formula	symmetry	case	experimental value	method	volume [Å³/atom]
CeB6	#221	-	volume = 10.12 Å³/atom (165 K, diffraction)	r²SCAN	10
Hg3S2Se	#156	-	-	GGA-PBE	28
ordered GaSe0.25S0.75	#156	-	-	PET-OMat-S+D3(BJ) (machine-learned potential)	22
Au8S	#71	input symmetry Immm	-	PET-OMAD-S (machine-learned potential)	18
BeSiN2	#187	-	BeSiN2 (Pna21): volume = 8.36 Å³/atom (diffraction)	GGA-PBE	10
spinel Sn3N4	#227	-	-	rSCAN	13
Sc2InN3	#12	ordered C2/m structure with 39% unlike-atom pairs	-	SevenNet-l3i5 (machine-learned potential)	12
ordered Sn0.5Ge0.5S0.5Se1.5	#156	-	-	PET-MAD-S 1.6+D3(BJ) (machine-learned potential)	24
TiSiO4	#216	-	-	rigid-ion Morse (force field)	20
ordered In0.5Al0.5P0.5Sb0.5	#160	-	-	LDA	26
vacancy-ordered double perovskite Cs2TeCl6	-	-0.8% strain applied along the [110] axis	unstrained Cs2TeCl6 (Fm-3m): volume = 31.65 Å³/atom (diffraction)	GGA-PBE	35
wurtzite InN	-	P = 4.5 GPa	InN (P63mc) at ambient pressure: volume = 15.39 Å³/atom (diffraction)	PET-MAD-S 1.6 (machine-learned potential)	15
Sc3AlN4	P21/m	-2.4% biaxial strain in the (001) plane	-	r²SCAN	10
rock salt AgCl	#225	-	volume = 21.33 Å³/atom (diffraction)	PBE+D3(BJ)	21
Hf3N2O3	#63	-	-	GGA-PBEsol	14
ordered Cd0.5Hg0.5S	#160	-	-	r²SCAN+D4	25
Mg2ZnO3	P-3m1	-1.2% biaxial strain in the (0001) plane	-	GGA-PBEsol	9
cubic perovskite LaAlO3	-	+2% strain applied along the [110] axis	unstrained LaAlO3 (Pm-3m): volume = 11.08 Å³/atom (diffraction)	PET-OMAD-S (machine-learned potential)	11
Li3CrS4	P-43m	-	-	BLYP	28
LaSi2TaO8	#82	-	-	GGA-PBE	11
hcp Zn	P63/mmc	at 6 GPa	Zn (P63/mmc) at ambient pressure: volume = 15.21 Å³/atom (diffraction)	PBE+D3(BJ)	13
CdSnO2	#99	P = 3 GPa	-	PBE+D3(BJ)	16
Pb3SO6	Cmcm	-	Pb3SO6 (P21/m): volume = 16.23 Å³/atom (diffraction)	LDA	17
TiTaRe2	Pmmm	-1% biaxial strain in the (010) plane	-	GGA-PBEsol	15